First-principles data

MgCu2GeSe4 (space group I-4, #82) by DFT (r2SCAN) → E_form -0.6 eV atom⁻¹
Nb2MnFeIr2Al2 (space group P-4m2), -0.75% biaxial strain in the (001) plane by MS1 → volume 14 Å³/atom
Fe6CoNi5 (space group P2/m, #10), under 3 GPa pressure by EAM (force field) → volume 11 Å³/atom
CaNi2Al (space group P4/mmm, #123) by DFT (PBEsol) → E_form -0.3 eV atom⁻¹
IrO2 (space group P42/mnm, #136), +2.25% shear deformation between [100] and [001] by vdW-DF-C09 → electronic density of states near the Fermi level (within about 0.2 eV) 0.471 states/eV per atom, strain-induced change in total energy 1.846 meV atom⁻¹, τ_shear 2.464 GPa
Ta8Sn (space group I4/mmm, #139) by r2SCAN+rVV10 → volume 18 Å³/atom
Rh2Ga2Ge (space group P-3m1) by MACE-MPA-0 (machine-learned potential) → E_form -0.5 eV atom⁻¹
C8H5ClN4 (space group P-1, #2), ε_biax = +1% in the (001) plane by HSE06+D3(BJ) → theoretical lowest direct bandgap 3.999 eV
C30H12O4 (space group P-1), at 4 GPa by non-SCC DFTB+LJ (tight binding) (remark: doubtful) → directionally averaged hole effective mass (harmonic mean) 3.264 m₀
TaRhAu (space group I4mm, #107), ε_biax = -2.4% in the (001) plane by DFT (r2SCAN) → volume 16 Å³/atom
SnZr2Se3Te2S (space group Cm, #8) by rev-vdW-DF2 → theoretical E_gap 0.0 eV
YTaO4 (space group Cmc21, #36), uniaxial strain ∥ [001]: -3% by SCAN → theoretical lowest direct bandgap 4.227 eV [observed: unstrained YTaO4 (C2/c): optical gap = 5.0 eV (single crystal, absorption edge from Tauc plots of polarized transmittance)]
PdCrSe4 (space group P2/m, #10), (100)-layered antiferromagnetic order by rev-vdW-DF2 → volumetric mass density 6.534 g/cm³, avg. NN distance rNN 2.495 Å
K6ZnCdH10 (space group I-42m, #121), ε_biax = -2% in the (001) plane by DFT (r2SCAN) → theoretical E_gap 4.1 eV
Pt10NiPd (space group Cm, #8) by DFT (PBEsol) → volume 15 Å³/atom
ScNbO4 (space group P-4m2, #115) by TPSS → volume 11 Å³/atom
UIr3B2 (space group P6/mmm, #191) by DFT (PBEsol) → magnetization M 0.3 μB/atom
Y2AlSi (space group Amm2) by MACE-MPA-0 (machine-learned potential) → wavenumber of the lowest-lying optical phonon at the Brillouin zone centre (negative if imaginary) 121.3 1/cm
LaO2 (space group P42/mnm, #136) by SevenNet-l3i5 (machine-learned potential) → total energy with respect to the C2/m structure 425.8 meV atom⁻¹
Fe2YO (space group Imma), -1.5% uniaxial strain along [010] by hybrid DFT (HSE06) → theoretical E_gap 0.0 eV
VMoP2 (space group P-6m2, #187) by DFT (r2SCAN) → E_form -0.8 eV atom⁻¹
Li9Zn2 (space group C2/m, #12) by r2SCAN+rVV10 → electronic density of states near the Fermi level (within about 0.4 eV) 0.375 states/eV per atom
RuFeNi4 (space group Pmmm) by DFT (PBEsol) → magnetization M 0.7 μB/atom
9R-BaGeO3 by rigid-ion Morse (force field) → G_VRH 69.32 GPa, aggregate Young's modulus Y (VRH) 176.9 GPa, C11 219.6 GPa, C12 89.47 GPa, C13 57.25 GPa, C33 350.6 GPa